Calculated properties

We ran GFN1-xTB (tight binding) on wurtzite indium arsenide (#186) (biaxially strained by -1.2% in the (11-20) plane) and found that its mean atomic volume is 27.8 Å^3/atom. As measured, unstrained InAs (F-43m) has a volume of 27.79 Å³/atom (diffraction).

When SiC (P63/mmc) is calculated with HSE06@PBE, the calculated smallest direct gap is 2.304 eV. As measured, SiC (3C, F-43m) has a smallest direct gap of 6.0 eV (298 K).

When Ti2NbVO8 (#35) (+3.6% uniaxial strain parallel to [010]) is calculated with MACE-MPA-0 (machine-learned potential), the mean atomic volume is 11.6 Å^3/atom.

When a sheet of MnFeBr4 is calculated with DFT-LDA, the total magnetic moment per atom is 1.50 μB per atom.

When IrCo (R-3m) (+2.4% uniaxial strain along [11-20]) is calculated with DFT-LDA, the near-Fermi-level density of states (DOS, window half-width ≈ 0.4 eV) is 1.302 states/eV per atom, the largest single-site spin moment (m_max) is 1.335 μ_B and the uniaxial stress (tension positive) is 11.28 GPa.

We ran DFT (PBEsol) on Cu2CdSnTe2S2 (#42) (biaxially strained by +1% in the (001) plane) and found that its distance from Sn to its farthest first-shell neighbor is 2.749 angstrom and its εzz (z normal to the (001) plane) is -1.284 %.

When NiCuAl2 (Imm2) is calculated with PW91, the near-Fermi-level density of states (DOS, window half-width ≈ 0.2 eV) is 0.372 states/eV per atom and the ⟨vF⟩ is 6.850 10⁵ m/s.

When Ruddlesden-Popper Ba2ZrO4 (#139) (+3% uniaxial strain parallel to [110]) is calculated with rigid-ion Morse (force field), the E(ε) − E(0) is 7.737 meV atom⁻¹ and the uniaxial stress (tension positive) is 4.811 GPa.

We ran rSCAN on ReO3-type tungsten trioxide (biaxially strained by -3% in the (110) plane) (remark: without LO-TO splitting) and found that its top zone-centre optical mode is 723 cm⁻¹.

When cobalt digermanide (#64) (-0.5% uniaxial strain parallel to [010]) is calculated with DFT (PBEsol), the unit cell dimension a is 10.78 angstrom, the unit cell dimension b is 5.569 angstrom, the lattice parameter c is 5.608 angstrom, the density is 8.056 g/cm^3, the ⟨dNN⟩ is 2.441 angstrom and the shortest bond length from Co to its first coordination sphere is 2.437 angstrom. As measured, unstrained CoGe2 (face-centered orthorhombic) has a density of 7.5 g/cm³.

When Cd4Te3Se (#215) (biaxially strained by +3% in the (111) plane) is calculated with DFT (r2SCAN) (remark: without LO-TO splitting), the top zone-centre optical mode is 156 cm⁻¹.

We ran HSEsol on InGaSe2 (#164) (under biaxial strain of +2.4% in the (0001) plane, other dimensions fixed) and found that its calculated smallest direct gap is 0.711 eV.

We ran HSE06@PBE on a two-dimensional structure of germanium monosulfide and found that its calculated band gap Eg is 2.33 eV.

When InGa3N4 (P-4m2) is calculated with SevenNet-l3i5 (machine-learned potential) (remark: without LO-TO splitting), the top zone-centre optical mode is 639 cm⁻¹.

We ran DFT (PBE) on HfTi2ZrSi4 (#47) and found that its E_f is -0.49 eV/atom.

When VRu5Co4 (#123) (lattice parameters set to VFe5Co4 values) is calculated with revPBE, the calculated band gap Eg is 0.00 eV.